crystal, symmetry, system, functional, remark, result, experiment
Al2Sr2Te5, P-3m1, -, HSE12s, -, theoretical minimum direct band gap 0.868 eV, -
HgPd7, Fm-3m, -, GFN1-xTB (tight binding), -, B_0 124 GPa, -
EuGe3, P63/mmc, -, GGA-PBEsol, -, magnetization M 1.68 Bohr magnetons per atom, -
HfTeHI, R3m, +2.25% shear strain between [1-100] and [0001], SOGGA11, -, harmonic mean of the directional hole effective masses 0.617 m0, -
GaZnSr6, Cmmm, -, BEEF-vdW, -, heat of formation -0.17 eV atom⁻¹, -
Co2CuSn, Fm-3m, -, r2SCAN+rVV10, -, atomic volume 12.6 A^3/atom, -
GaIn5P4Sb2, Pm, -, PET-OMAD-S (machine-learned potential), -, B_0 56 GPa, -
Sn2MgO3, C2/m, -1% isotropic strain within the (001) plane, DFT-LDA, doubtful, electron effective mass 0.66 m0, -
SnHfSc, P4/nmm, -, DFT-LDA, doubtful: it includes the strain energy of another functional's geometry, heat of formation -0.55 eV atom⁻¹, -
PuRb2O2Cl4, C2/m, +2.4% isotropic strain within the (001) plane, mBEEF, -, magnetization M 0.22 Bohr magnetons per atom, -
InZnCsCl6, P312, -, optPBE-vdW, -, "C33 20.71 GPa; C44 7.75 GPa; Poisson's ratio (Voigt–Reuss–Hill average) 0.341; speed of sound (longitudinal, polycrystalline) 3.097 km s⁻¹; shear sound speed (polycrystalline) 1.522 km s⁻¹; elastic Debye temperature θ_D 160.0 K", -
UGa, Cmmm, started as Cmmm, PBEsol+SOC, doubtful, maximum local spin moment 0.867 Bohr magnetons, -
alpha-Ta3Ge, -, "(001)-plane biaxial strain: +3%, cell clamped out of plane", BEEF-vdW, -, average DOS within approximately ±0.4 eV of the Fermi level 0.675 states/eV per atom, -
Al2Ge2O7, C2/c, -, rigid-ion Morse (force field), -, atomic volume 11.4 A^3/atom, volume = 11.39 Å³/atom (diffraction)
LiPdSr2As2, Pmmn, -, SCAN+rVV10, doubtful: it includes the strain energy of another functional's geometry, energy relative to the ordered Amm2 structure 17.34 meV/atom, -
Ta2CuO6, Cmmm, -, SevenNet-l3i5 (machine-learned potential), -, energy relative to the ordered P42/mnm structure 34.66 meV/atom, -
Ti2GeSiO8, I-4, -, SevenNet-0 (machine-learned potential), without LO-TO splitting, highest phonon wavenumber at q = 0 (without LO–TO splitting) 834 1/cm, -
Sn3HfSSe7, Cm, -, r2SCAN+rVV10, -, mean bond length between the Hf site and its 6 nearest neighbours 2.653 Å, -
RuTiBa4O8, Cmmm, -, GGA-PBEsol, -, heat of formation -2.66 eV atom⁻¹, -
Sc2Rb2P2S, I4/mmm, -, r²SCAN, -, density 3.007 g/cc; average nearest-neighbor distance 2.770 Å; lattice constant a 4.782 Å; lattice constant c 17.13 Å; mean bond length between the P site and its 4 nearest neighbours 2.912 Å, -
WMoCo2, P4/mmm, -, MS2, -, theoretical E_g 0.00 eV, -
In2CaI4, C2/m, -, PET-MAD-S 1.6 (machine-learned potential), without LO-TO splitting, highest phonon wavenumber at q = 0 (without LO–TO splitting) 181 1/cm, -
La2Ba2O5, P21/c, -0.75% isotropic strain within the (001) plane, r²SCAN, doubtful, harmonic mean of the directional hole effective masses 3.804 m0, -
CuAg2F4, Cmce, -, PBEsol+SOC, -, magnetization M 0.14 Bohr magnetons per atom, -